First-principles data

Nb$_2$Ti$_2$CN$_3$ (space group No. 65) / GGA-PBEsol / volume per atom: 10.1 Å³/atom
Mg$_2$AsO$_5$ (space group No. 58), [010] axis strained uniaxially by -2% / GGA-PBEsol / volume per atom: 13.1 Å³/atom
CrNiAs (space group No. 189) / MACE-MPA-0 (machine-learned potential) / volume per atom: 13.5 Å³/atom; vs lab value: volume 13.09 Å³/atom (diffraction)
TbY$_2$O$_4$Cl (space group No. 123) / GGA-PBE / volume per atom: 17.2 Å³/atom